Task: estimate the PET-MAD-S 1.6 (machine-learned potential) result for Al4C2Ge in R3m (remark: without LO-TO splitting).
Answer: highest phonon wavenumber at q = 0 (without LO–TO splitting) 831 1/cm

Task: estimate the LDA result for dhcp Cu.
Answer: length of lattice vector a 2.489 Å, lattice parameter c 8.121 Å, ρ_calc 9.686 g/cm^3 and mean nearest-neighbor separation 2.487 Å
When Cu (fc cubic, Fm-3m) is measured, the density is 8.96 g/cm³ (293 K).

Task: estimate the PBEsol result for Co4B3 in C2/c, monoclinic (at p = 7.5 GPa).
Answer: calculated E_gap 0.00 eV

Q: What does PBE give for HfZrSe4 in Pc (-1% biaxial strain in the (010) plane)?
A: The length of lattice vector a is 6.353 Å, the length of lattice vector b is 6.767 Å, the lattice parameter c is 6.419 Å, the ρ_calc is 7.048 g/cm^3, the mean nearest-neighbor separation is 2.656 Å and the minimum distance from Zr to its nearest neighbors is 2.608 Å.

Task: estimate the PBEsol result for Pb2SSe in P-3m1, trigonal.
Answer: volume 33.2 Å³/atom

Task: estimate the PBE result for Zr3TiO6Se2 in Pm, monoclinic.
Answer: heat of formation -2.69 eV/atom

Task: estimate the WC result for Ba2CeWS6 in P4/mmm (remark: doubtful: it includes the strain energy of another functional's geometry).
Answer: heat of formation -1.42 eV/atom

Q: What does PBEsol give for Li2TaNbO6 in R3 (+2.4% uniaxial strain along [11-20], other dimensions held)?
A: The mean nearest-neighbor separation is 1.939 Å, the minimum distance from Ta to its nearest neighbors is 1.903 Å and the maximum distance from Ta to its first-shell neighbors is 2.108 Å.

Task: estimate the PET-OMat-S+D3(BJ) (machine-learned potential) result for InGaSSe in P3m1 (+3% biaxial strain in the (0001) plane).
Answer: strain energy 13.01 meV per atom and mean in-plane stress σ_∥ (positive = tensile) 2.611 GPa

Q: What does HSE06@PBE give for a free-standing 2D crystal of GeS?
A: The calculated E_g (direct) is 2.604 eV.

Task: estimate the PBEsol result for beta-Si3N4 (relaxed from P63/m).
Answer: lowest ω_opt(Γ) (< 0 if imaginary) 174.2 1/cm and average high-frequency dielectric constant 4.307
Measurements on Si3N4 (P63/m) find an electronic permittivity of 4.

Q: What does r2SCAN give for Zr4Nb2CN5 in P-3m1, trigonal?
A: The density of electronic states g(E) within roughly 0.4 eV on either side of the Fermi level is 0.259 states/eV per atom.

Q: What does WC give for MoPt in P-6m2, hexagonal (under biaxial strain of -3% in the (0001) plane)?
A: The density of electronic states g(E) within roughly 0.2 eV on either side of the Fermi level is 0.769 states/eV per atom, the average Fermi velocity is 5.851 10⁵ m/s, the strain energy is 52.20 meV per atom and the mean in-plane stress σ_∥ (positive = tensile) is -18.64 GPa.

Task: estimate the PBE result for InAlNSb in P3m1, trigonal (-2% [0001] uniaxial strain).
Answer: volume 22.0 Å³/atom

Task: estimate the PBE result for Au2BiAsO8 in C2 (+3% uniaxial strain along [100], other dimensions held).
Answer: calculated E_g (direct) 1.104 eV

Q: What does PBE give for BaPbHf2O6 in Pmm2 (+2.4% uniaxial strain along [001], other dimensions held)?
A: The strain energy is 5.698 meV per atom and the uniaxial stress (tension positive) is 4.778 GPa.

Task: estimate the PBE0@PBE result for Si6GeC5 in P31m, trigonal.
Answer: calculated E_gap 2.93 eV

Task: estimate the PBE result for Al3PAs2 in I-4m2, tetragonal (-2.25% [100] uniaxial strain).
Answer: volume 22.3 Å³/atom

Q: What does PBEsol give for ScNiAs in F-43m, cubic?
A: The volume is 15.9 Å³/atom.

Task: estimate the HSE06@PBE result for GeSi3 in R3m, rhombohedral (+4.5% biaxial strain parallel to (0001), zero out-of-plane strain).
Answer: calculated E_g (direct) 0.681 eV

Q: What does PBEsol give for Ba2YTaO6 in P4/mmm, tetragonal (+1% [110] uniaxial strain)?
A: The mean ε_trans is -0.183 %.

Task: estimate the PBEsol result for K2HfCl6 in Fm-3m.
Answer: polycrystalline Poisson's ratio ν (Hill average) 0.284, aggregate compressional wave velocity V_P 2.975 km/s, transverse elastic wave velocity in the polycrystal 1.633 km/s and elastic Debye temperature θ_D 181.2 K

Task: estimate the SevenNet-0 (machine-learned potential) result for VWSi4 in C2/m, monoclinic.
Answer: heat of formation -0.43 eV/atom

Q: What does PBEsol give for Fe3N4 in Fd-3m, cubic?
A: The ρ_calc is 6.161 g/cm^3, the mean nearest-neighbor separation is 1.803 Å, the length of lattice vector a is 7.841 Å and the avg. NN distance at the N site (4 neighbors) is 1.885 Å.

Q: What does WC give for Ca2PbSnO6 in Pmm2, orthorhombic?
A: The calculated E_g (direct) is 0.602 eV.

Q: What does LDA give for a free-standing 2D crystal of Sb2S3?
A: The E_vac − E_CBM is 4.45 eV.

Task: estimate the PBE+U result for AgMnFeF6 in P321, trigonal.
Answer: magnetic moment per atom 0.00 μ_B/atom

Q: What does PBEsol give for In4PAs2Sb in Pmm2, orthorhombic (under biaxial strain of -2.4% in the (001) plane)?
A: The maximum distance from In to its first-shell neighbors is 2.779 Å and the (001) out-of-plane strain is 2.630 %.

Task: estimate the TPSS result for Li4CuAsF3 in P6/mmm, hexagonal (at p = 4.5 GPa).
Answer: density of electronic states g(E) within roughly 0.2 eV on either side of the Fermi level 0.432 states/eV per atom

Task: estimate the PBE+D3(BJ) result for WMoS3Se in P3m1, trigonal (under biaxial strain of +2% in the (0001) plane).
Answer: low-frequency dielectric constant 13.1

Task: estimate the r2SCAN result for B1 HfN (under biaxial strain of -1.6% in the (001) plane).
Answer: volume 11.3 Å³/atom
When unstrained HfN (Fm-3m) is measured, the volume is 11.53 Å³/atom (diffraction).

Task: estimate the PET-OMat-S+D3(BJ) (machine-learned potential) result for Hg5SeTe4 in I-4.
Answer: heat of formation -0.10 eV/atom